1. Cd₅Cu₃ in I4mm: PBEsol (remark: without LO-TO splitting) highest phonon wavenumber at q = 0 (without LO–TO splitting) 192 cm^-1
2. CrSO₆ in P4/mmm: r2SCAN ρ 3.477 g cm⁻³, mean distance to the closest neighbouring atom 1.662 angstrom, unit-cell parameter a 3.516 angstrom, c lattice constant 6.956 angstrom, mean bond length between the S site and its 6 nearest neighbours 1.673 angstrom
3. ScInN₂ in P3m1: PBEsol formation energy per atom -0.92 eV atom⁻¹
4. MgLuNi₂P₂ in P3̄m1: HSE06 calculated energy gap 0.00 eV
5. CeFeSi₂ in Cmcm: PET-OMat-S (machine-learned potential) mean atomic volume 16.9 Å^3/atom
6. YH₃ in Pmmn: r2SCAN mean atomic volume 8.8 Å^3/atom [observed: YH3 (P-3c1): volume = 9.57 Å³/atom (diffraction)]
7. GaAlSb₂ in R3m: PBEsol reciprocal of the direction-averaged inverse hole effective mass 0.078 m_0
8. In₃Lu₄Ga in P4/mmm: OFR2 near-Fermi-level density of states (DOS, window half-width ≈ 0.2 eV) 0.678 states/eV per atom
9. Ba₃N₂ in P3̄m1: HSE06 near-Fermi-level density of states (DOS, window half-width ≈ 0.2 eV) 0.492 states/eV per atom
10. Nb₁₀Ga₇ in P3̄1m: PBEsol formation energy per atom -0.36 eV atom⁻¹
11. Mg₈TiSi₃S₁₆ in Pm: PBEsol electron effective mass 2.61 m_0
12. ScBr₂I in C2/m, biaxially strained by +1.2% in the (001) plane: r2SCAN reciprocal of the direction-averaged inverse hole effective mass 0.862 m_0
13. Ca6As3P in Cm: r2SCAN reciprocal of the direction-averaged inverse hole effective mass 0.440 m_0
14. Bi₂VAlO₆ in P4/mmm: r2SCAN ρ 8.769 g cm⁻³, mean distance to the closest neighbouring atom 2.044 angstrom, unit-cell parameter a 5.454 angstrom, c lattice constant 3.768 angstrom, mean bond length between the V site and its 6 nearest neighbours 1.946 angstrom
15. V₃B₄ in Immm, uniaxial strain ε = -3% along [001]: r2SCAN+rVV10 calculated energy gap 0.00 eV
16. Fe2Ru9Ag in P4/mmm: PBEsol mean atomic volume 13.1 Å^3/atom
17. VW₅Sn₂ in P4̄m2: PBEsol formation energy per atom 0.21 eV atom⁻¹
18. CrFe₃PtNi in Pm: MACE-MPA-0 (machine-learned potential) Voigt–Reuss–Hill shear modulus 45.79 GPa, modulus of elasticity (Hill average) 125.0 GPa, Voigt-Reuss-Hill Poisson ratio ν_VRH 0.365, isotropic aggregate V_P 4.530 km s⁻¹, v_t (polycrystal) 2.087 km s⁻¹, Debye temperature from elastic constants 302.0 K
19. Cu2ZnZrSe3Te in Cm: PBEsol reciprocal of the direction-averaged inverse hole effective mass 0.227 m_0
20. Sc4CoZnAlGa in R3m: rev-vdW-DF2 near-Fermi-level density of states (DOS, window half-width ≈ 0.2 eV) 0.568 states/eV per atom, degree of spin polarisation around E_F 6.95 %, maximum local spin moment 1.016 μ_B
21. Cd₃PtGa₃Ge₂ in P6̄2m: PBEsol (remark: doubtful) near-Fermi-level density of states (DOS, window half-width ≈ 0.2 eV) 0.439 states/eV per atom
22. Mn₂B₃ in P6₃/mmc: HSE06 C33 773.5 GPa, C44 294.7 GPa, Voigt-Reuss-Hill Poisson ratio ν_VRH 0.208, isotropic aggregate V_P 10.17 km s⁻¹, v_t (polycrystal) 6.175 km s⁻¹, Debye temperature from elastic constants 1028 K
23. TaTi₃P₂ in I4mm: HSE06 Voigt–Reuss–Hill shear modulus 104.0 GPa, modulus of elasticity (Hill average) 263.9 GPa, C11 279.8 GPa, C12 153.4 GPa, C13 114.7 GPa, C33 391.0 GPa
24. CdHg₅SSe₅ in P3m1: HSE06 mean atomic volume 28.9 Å^3/atom
25. CaCu₃Si₂ in P6₃/mmc: r2SCAN formation energy per atom -0.25 eV atom⁻¹
26. MnScSb₂ in P3̄m1: PET-OMat-S (machine-learned potential) compression modulus 60 GPa
27. NaScSn2O6 in R3: PBEsol Voigt–Reuss–Hill shear modulus 71.28 GPa, modulus of elasticity (Hill average) 184.1 GPa, C11 257.1 GPa, C12 118.5 GPa, C13 92.48 GPa
28. Y₄Hf₃ in I4/mmm, biaxially strained by +1% in the (001) plane: HSE06 calculated energy gap 0.00 eV
29. KAuS₂ in Cmcm: PBE0 calculated energy gap 2.66 eV
30. Pd₃In₂Sn₃ in R3̄m: PBEsol mean atomic volume 19.9 Å^3/atom
31. LaZnGa in Imma: PBEsol near-Fermi-level density of states (DOS, window half-width ≈ 0.2 eV) 0.497 states/eV per atom, Voigt–Reuss–Hill shear modulus 38.85 GPa, modulus of elasticity (Hill average) 98.74 GPa, structural energy difference relative to the Imm2 form 43.38 meV per atom, Voigt-Reuss-Hill Poisson ratio ν_VRH 0.271, isotropic aggregate V_P 4.078 km s⁻¹
32. SiNH₆F in R3m: r2SCAN+D3(BJ) (remark: doubtful) reciprocal of the direction-averaged inverse hole effective mass 2.079 m_0